Simulation summary

TiRhCu (C2/c); PBEsol; heat of formation -0.47 eV atom⁻¹
CdBiSbF8 (Cm); rVV10; heat of formation -2.42 eV atom⁻¹
hcp In (P63/mmc); PBEsol (remark: doubtful); average band velocity magnitude at EF 13.35 10⁵ m/s
Mg2Zn5Te7 (R3m); r2SCAN; atomic volume 30.0 A^3/atom
NbVMo2 (Imm2); LDA; near-Fermi-level density of states (DOS, window half-width ≈ 0.2 eV) 0.678 states/eV per atom; average band velocity magnitude at EF 5.434 10⁵ m/s
Ir2Pt (Immm), lattice parameters set to Ir2Ni values; LDA; near-Fermi-level density of states (DOS, window half-width ≈ 0.2 eV) 0.938 states/eV per atom; average band velocity magnitude at EF 5.818 10⁵ m/s
ScGeSbTe4 (R3m), under biaxial strain of +3% in the (0001) plane; LDA (remark: doubtful: the gap is so narrow that the bands may be crossed or inverted); calculated bandgap energy 0.10 eV
α-GeSe, uniaxial strain ε = +1% along [010]; r2SCAN+rVV10 (remark: without LO-TO splitting); ω_max(Γ) 234 cm-1; vs experimental value: unstrained GeSe (gamma, hexagonal layered, P63mc): highest zone-centre phonon 269 cm⁻¹ (Raman spectroscopy)
Sr2TiRuO6 (Fm-3m); HSE06 (remark: doubtful: the run may have ended in a false, metastable or unconverged electronic or spin state); near-Fermi-level density of states (DOS, window half-width ≈ 0.4 eV) 0.170 states/eV per atom; degree of spin polarisation around EF -100 %
MoAl4 (R-3m); PBEsol+DMFT; largest long-lived d-shell local moment in the paramagnetic state 0.056 μB; max. instantaneous d moment 1.764 μB; mass enhancement m*/m 1.061
CoNiZn2 (P4/mmm); r2SCAN; density ρ 9.018 g/cm3; average distance from each atom to its closest neighbor 2.459 Å; lattice constant a 3.977 Å; c 2.891 Å; mean bond length between the Co site and its 8 nearest neighbours 2.459 Å
Al4N2PSb (Pm), uniaxial strain ε = +1.5% along [001]; HSE12; calculated bandgap energy 0.00 eV
SrCdSn2O6 (R3); PBEsol; total (electronic + ionic) dielectric constant 12.2
NiSi2 (Fm-3m), +2% biaxial strain in the (001) plane; HSE06 (remark: without LO-TO splitting); ω_max(Γ) 370 cm-1
CaNi2InZn2 (P-3m1); PBEsol; compression modulus 73 GPa
InAl4Sb5 (Imm2); r2SCAN (remark: without LO-TO splitting); ω_max(Γ) 321 cm-1